Calculations on Al3NPSb (space group P3m1) (+1.5% strain applied along the [11-20] axis) with GGA-PBEsol yield a lattice constant a of 3.675 Å, a unit-cell edge length c of 9.665 Å, a density of 3.603 g/cm3, an average nearest-neighbour interatomic distance of 2.173 Å, a minimum first-shell distance around Al of 1.863 Å and a distance from Al to its farthest first-shell neighbor of 2.379 Å. Calculations on Ga3B2As4Sb (space group R3m) with GGA-PBE yield a lattice constant a of 3.871 Å, a unit-cell edge length c of 48.12 Å, a density of 5.203 g/cm3, an average nearest-neighbour interatomic distance of 2.290 Å, a minimum first-shell distance around B of 2.082 Å and a distance from B to its farthest first-shell neighbor of 2.321 Å. Calculations on TaNb5N6 (space group C2/m) (-2% biaxial strain in the (001) plane) with GGA-PBEsol yield a lattice constant a of 15.74 Å, a length of lattice vector b of 3.014 Å, a unit-cell edge length c of 5.495 Å, a density of 9.849 g/cm3, an average nearest-neighbour interatomic distance of 2.135 Å and a minimum first-shell distance around N of 2.093 Å. With GGA-PBE, we obtain for MoWGeSi3 (space group Amm2) a lattice constant a of 4.603 Å, a length of lattice vector b of 4.600 Å, a unit-cell edge length c of 7.968 Å, a density of 8.597 g/cm3, an average nearest-neighbour interatomic distance of 2.622 Å and a minimum first-shell distance around W of 2.622 Å. With GGA-PBE, we obtain for AlGa2ScO6 (space group Cm) (under biaxial strain of -0.75% in the (100) plane) a lattice constant a of 11.43 Å, a length of lattice vector b of 3.038 Å, a unit-cell edge length c of 6.405 Å, a density of 4.777 g/cm3, an average nearest-neighbour interatomic distance of 1.911 Å and a minimum first-shell distance around Ga of 1.854 Å. Calculations on Ge2Si (space group Pmn2_1) with DFT-LDA yield a lattice constant a of 3.928 Å, a length of lattice vector b of 11.79 Å, a unit-cell edge length c of 5.538 Å, a density of 4.488 g/cm3, an average nearest-neighbour interatomic distance of 2.393 Å and a smallest separation between any silicon atom and another atom of 2.382 Å. With GGA-PBEsol, we obtain for Cd3HgTe4 (space group P3m1) (+1% biaxial strain in the (0001) plane) a lattice constant a of 4.637 Å, a unit-cell edge length c of 29.87 Å, a density of 6.259 g/cm3, an average nearest-neighbour interatomic distance of 2.824 Å, a minimum first-shell distance around Te of 2.821 Å and a distance from Te to its farthest first-shell neighbor of 2.833 Å. With r²SCAN, we obtain for Nb4TaHfN6 (space group Pm) (-3.6% strain applied along the [010] axis) a lattice constant a of 2.886 Å, a length of lattice vector b of 5.603 Å, a unit-cell edge length c of 7.989 Å, a density of 10.65 g/cm3, an average nearest-neighbour interatomic distance of 2.191 Å and a minimum first-shell distance around Nb of 2.173 Å. With GGA-PBE, we obtain for SbGa2P2As (space group Imm2) (under biaxial strain of -2% in the (100) plane) a lattice constant a of 3.960 Å, a length of lattice vector b of 13.83 Å, a unit-cell edge length c of 5.065 Å, a density of 4.767 g/cm3, an average nearest-neighbour interatomic distance of 2.437 Å and a minimum first-shell distance around P of 2.333 Å. With GGA-PBE, we obtain for Pb4Pd2Fe2Tb3 (space group Immm) a lattice constant a of 3.701 Å, a length of lattice vector b of 4.857 Å and a unit-cell edge length c of 28.15 Å. Calculations on SnCu2Ag (space group Amm2) (under biaxial strain of +1.5% in the (100) plane) with GGA-PBEsol yield a lattice constant a of 4.296 Å, a length of lattice vector b of 5.745 Å, a unit-cell edge length c of 10.10 Å, a density of 9.425 g/cm3, an average nearest-neighbour interatomic distance of 2.674 Å and a minimum first-shell distance around Cu of 2.611 Å. With GGA-PBEsol, we obtain for BaPbSn2O6 (space group Amm2) (+1% biaxial strain in the (001) plane) a lattice constant a of 8.281 Å, a length of lattice vector b of 5.856 Å, a unit-cell edge length c of 5.796 Å, a density of 8.010 g/cm3, an average nearest-neighbour interatomic distance of 2.166 Å and a minimum first-shell distance around O of 2.043 Å. With r2SCAN+D3(BJ), we obtain for Bi3SbTe6 (space group R3m) (under biaxial strain of -1.5% in the (0001) plane) a lattice constant a of 4.300 Å, a unit-cell edge length c of 63.55 Å, a density of 7.414 g/cm3, an average nearest-neighbour interatomic distance of 3.066 Å, a minimum first-shell distance around Te of 2.998 Å and a distance from Te to its farthest first-shell neighbor of 3.240 Å. With GGA-PBEsol, we obtain for ordered In0.125Al0.875N (space group P4/mmm) (under biaxial strain of +1% in the (001) plane) a lattice constant a of 2.971 Å, a unit-cell edge length c of 16.44 Å, a density of 4.759 g/cm3, an average nearest-neighbour interatomic distance of 1.988 Å, a minimum first-shell distance around In of 2.101 Å and a distance from In to its farthest first-shell neighbor of 2.310 Å. With GGA-PBE, we obtain for Mn3Ho2Si (space group Cmcm) a lattice constant a of 5.184 Å, a length of lattice vector b of 9.144 Å and a unit-cell edge length c of 8.461 Å. With GGA-PBE, we obtain for Ni2PAsS2 (space group P2_1) (under biaxial strain of +1% in the (001) plane) a lattice constant a of 5.685 Å, a length of lattice vector b of 5.688 Å, a unit-cell edge length c of 5.602 Å, a density of 5.269 g/cm3, an average nearest-neighbour interatomic distance of 2.263 Å and a minimum first-shell distance around As of 2.312 Å. With DFT-LDA, we obtain for thortveitite-type Mn2P2O7 (space group C2/m) (-0.5% biaxial strain in the (100) plane) a lattice constant a of 6.574 Å, a length of lattice vector b of 8.401 Å, a unit-cell edge length c of 4.491 Å, a density of 3.890 g/cm3, an average nearest-neighbour interatomic distance of 1.635 Å and a minimum first-shell distance around Mn of 2.079 Å. As measured, Mn2P2O7 (C2/m) has a = 6.62, b = 8.578, c = 4.538 Å (powder, 296 K, X-ray diffraction, on the paper's own axes). As measured, unstrained Mn2P2O7 (monoclinic, C2/m) has a density of 3.71 g/cm³ (298 K). Calculations on O3-type sodium cobalt oxide (external pressure of 20 GPa) with GGA-PBE yield a lattice constant a of 2.840 Å, a unit-cell edge length c of 14.81 Å, a density of 5.486 g/cm3, an average nearest-neighbour interatomic distance of 1.985 Å, a minimum first-shell distance around O of 1.906 Å and a distance from O to its farthest first-shell neighbor of 1.906 Å. Experimentally, NaCoO2 (O3-type layered, R-3m) at ambient pressure has a = 2.886, c = 15.587 Å (300 K, hexagonal setting, synchrotron powder XRD). Calculations on tellurium-I (under biaxial strain of -0.75% in the (11-20) plane) with PBE+D3(BJ) yield a lattice constant a of 4.288 Å, a unit-cell edge length c of 5.916 Å, a density of 6.703 g/cm3, an average nearest-neighbour interatomic distance of 2.929 Å, a minimum first-shell distance around Te of 2.929 Å and a distance from Te to its farthest first-shell neighbor of 2.931 Å. In the lab, unstrained Te (hexagonal, helical chains, P3121) shows a = 4.45, c = 5.95 Å (295 K). In the lab, unstrained Te (metallic, P3121) shows a density of 6.25 g/cm³ (293 K). With PBE+D3(BJ), we obtain for Mo3NbS4Se4 (space group P3m1) a lattice constant a of 3.242 Å, a unit-cell edge length c of 24.71 Å, a density of 6.091 g/cm3, an average nearest-neighbour interatomic distance of 2.470 Å, a minimum first-shell distance around Nb of 2.560 Å and a distance from Nb to its farthest first-shell neighbor of 2.564 Å. With PBE+U, we obtain for Ni4EuP2 (space group P4_2/mnm) a lattice constant a of 7.274 Å and a unit-cell edge length c of 3.561 Å. Calculations on Nb5Ge3 (space group I4/mcm) (-4.5% biaxial strain in the (110) plane) with GGA-PBE yield a lattice constant a of 6.678 Å, a unit-cell edge length c of 11.52 Å, a density of 8.855 g/cm3, an average nearest-neighbour interatomic distance of 2.581 Å, a minimum first-shell distance around Ge of 2.485 Å and a distance from Ge to its farthest first-shell neighbor of 2.879 Å. Experimentally, unstrained Nb5Ge3 (W5Si3 type, I4/mcm) has a = 10.14, c = 5.15 Å (phase composition given as NbGe0.54) and a density of 8.55 g/cm³ (X-ray density). With r²SCAN, we obtain for calcite calcium carbonate (space group R-3c) (under biaxial strain of -0.8% in the (0001) plane) a lattice constant a of 4.981 Å, a unit-cell edge length c of 17.15 Å, a density of 2.706 g/cm3, an average nearest-neighbour interatomic distance of 1.504 Å, a minimum first-shell distance around O of 1.291 Å and a distance from O to its farthest first-shell neighbor of 1.291 Å. As measured, unstrained CaCO3 (calcite, R-3c) has a = 4.99, c = 17.06 Å and a density of 2.71 g/cm³ (at STP). Calculations on L10 CoPt (space group P4/mmm) (at 4.5 GPa) with GGA-PBEsol yield a lattice constant a of 2.644 Å, a unit-cell edge length c of 3.631 Å, a density of 16.61 g/cm3, an average nearest-neighbour interatomic distance of 2.606 Å, a minimum first-shell distance around Pt of 2.606 Å and a distance from Pt to its farthest first-shell neighbor of 2.644 Å. When CoPt (P4/mmm) at ambient pressure is measured, a = 2.691, c = 3.684 Å (diffraction). When CoPt (phase not stated) at ambient pressure is measured, the density is 15.74 g/cm³ (annealed, partially ordered). Calculations on Al2In2P3As (space group R3m) (under biaxial strain of -3.6% in the (0001) plane) with GGA-PBE yield a lattice constant a of 3.944 Å, a unit-cell edge length c of 40.88 Å, a density of 4.083 g/cm3, an average nearest-neighbour interatomic distance of 2.411 Å, a minimum first-shell distance around As of 2.439 Å and a distance from As to its farthest first-shell neighbor of 2.649 Å. Calculations on ordered W0.25Mo0.75Te2 (space group Imm2) with rVV10 yield a lattice constant a of 3.599 Å, a length of lattice vector b of 28.45 Å, a unit-cell edge length c of 6.233 Å, a density of 7.765 g/cm3, an average nearest-neighbour interatomic distance of 2.766 Å and a minimum first-shell distance around W of 2.765 Å. With GGA-PBE, we obtain for CdGeAs2 (space group Amm2) (+1% biaxial strain in the (001) plane) a lattice constant a of 8.567 Å, a length of lattice vector b of 8.470 Å, a unit-cell edge length c of 11.93 Å, a density of 5.138 g/cm3, an average nearest-neighbour interatomic distance of 2.523 Å and a minimum first-shell distance around Ge of 2.463 Å. Experimentally, unstrained CdGeAs2 (chalcopyrite, I-42d) has a density of 5.612 g/cm³ (298 K, X-ray). Calculations on AlMo2W (space group Ama2) with r²SCAN yield a lattice constant a of 4.934 Å, a length of lattice vector b of 7.029 Å, a unit-cell edge length c of 7.030 Å, a density of 10.97 g/cm3, an average nearest-neighbour interatomic distance of 2.548 Å and a minimum first-shell distance around Al of 2.759 Å. With GGA-PBEsol, we obtain for GaInNAs (space group P3m1) (+3.6% strain applied along the [1-100] axis) a lattice constant a of 3.692 Å, a unit-cell edge length c of 6.550 Å, a density of 6.024 g/cm3, an average nearest-neighbour interatomic distance of 2.224 Å, a minimum first-shell distance around As of 2.506 Å and a distance from As to its farthest first-shell neighbor of 2.553 Å. Calculations on SnSSe (space group P3m1) with PBE+D3(BJ) yield a lattice constant a of 3.754 Å, a unit-cell edge length c of 17.73 Å, a density of 5.289 g/cm3 and an average nearest-neighbour interatomic distance of 2.652 Å. Calculations on NbHfN2 (space group C2) with r²SCAN yield a lattice constant a of 10.89 Å, a length of lattice vector b of 6.407 Å, a unit-cell edge length c of 5.446 Å, a density of 11.12 g/cm3, an average nearest-neighbour interatomic distance of 2.183 Å and a cell angle beta (conventional cell) of 109.7 °. With GGA-PBEsol, we obtain for titanium monosilicide (space group Cmmm) (-3.6% strain applied along the [001] axis) a lattice constant a of 3.656 Å, a length of lattice vector b of 4.199 Å, a unit-cell edge length c of 3.654 Å, a density of 4.498 g/cm3, an average nearest-neighbour interatomic distance of 2.584 Å and a minimum first-shell distance around Si of 2.584 Å. When unstrained TiSi (Pnma) is measured, the density is 4.21 g/cm³ (X-ray).